TASK predicts that monoclinic Cu2SiS3 has a theoretical largest gap near E_F of 2.169 eV and a theoretical energy of the lowest unoccupied state relative to the highest occupied state of 2.169 eV. When Cu2SiS3 (Cc) is measured, the band gap is 2.56 eV (powder).
M05-2X predicts that a substitutional Se impurity at the Te site in Na3TeH (space group P63/mmc) (1 in every 6 substituted) has a theoretical largest gap near E_F of 5.918 eV and a theoretical energy of the lowest unoccupied state relative to the highest occupied state of 5.918 eV.
vdW-DF-C09 predicts that cubic perovskite strontium metasilicate has a theoretical largest gap near E_F of 2.851 eV and a theoretical energy of the lowest unoccupied state relative to the highest occupied state of 2.851 eV.
HISS gives Tl2Au4S3 (space group Pmmn) a theoretical largest gap near E_F of 1.917 eV and a theoretical energy of the lowest unoccupied state relative to the highest occupied state of 1.917 eV. Experiment gives Tl2Au4S3 (phase not stated) a band gap of 1.63 eV (direct).
r²SCAN+D4 predicts that a neutral K vacancy in K2LiAs (space group Cmcm) (32-atom cell) (remark: doubtful: the moment doesn't fit the electron count, so bands are partly filled on this k-mesh) has a theoretical largest gap near E_F of 1.118 eV and a theoretical energy of the lowest unoccupied state relative to the highest occupied state of 0.000 eV.
r2SCAN meta-GGA predicts that a neutral Mg vacancy defect (next to 4 S) in Mg3Cd3S5Te (space group Cm) (calculated in a cell of 36 atoms) (remark: doubtful: the moment doesn't fit the electron count, so bands are partly filled on this k-mesh) has a theoretical largest gap near E_F of 1.912 eV and a theoretical energy of the lowest unoccupied state relative to the highest occupied state of 0.000 eV.
evGW0@r²SCAN gives a substitutional B impurity at the N site in pyrite-type SiN2 (1 in every 16 substituted) a theoretical largest gap near E_F of 3.249 eV and a theoretical energy of the lowest unoccupied state relative to the highest occupied state of 1.320 eV.
DD-PBE0 gives a substitutional C impurity at the N site (site 3 of 4) in Sc3InN4 (space group Cmmm) (1 in every 16 substituted) (remark: doubtful: the run may have ended in a false, metastable or unconverged electronic or spin state) a theoretical largest gap near E_F of 0.766 eV, a total spin magnetic moment of the cell of 0.250 Bohr magnetons and a maximum spin magnetic moment on a single atom of 0.065 Bohr magnetons.
HSE06 hybrid DFT predicts that Pb4O7Br (space group Imm2) (closely spaced dopants) has a theoretical largest gap near E_F of 0.810 eV and a theoretical energy of the lowest unoccupied state relative to the highest occupied state of 0.810 eV.
r²SCAN+D3(BJ)-ATM gives a neutral O vacancy defect (6-fold site) in Ba2CuWO6 (space group I4/mmm) (calculated in a cell of 30 atoms) a theoretical largest gap near E_F of 0.274 eV and a theoretical energy of the lowest unoccupied state relative to the highest occupied state of 0.000 eV.
DFT-LDA gives a substitutional Y impurity at the Sr site in SrBi2O4 (space group C2/m) (1 in every 4 substituted) a theoretical largest gap near E_F of 2.188 eV and a theoretical energy of the lowest unoccupied state relative to the highest occupied state of 0.000 eV.
mTASK gives a neutral Si vacancy defect in Li2SrSiO4 (lithium strontium orthosilicate) (space group I-42m) (calculated in a cell of 32 atoms) a theoretical largest gap near E_F of 5.032 eV and a theoretical energy of the lowest unoccupied state relative to the highest occupied state of 2.390 eV.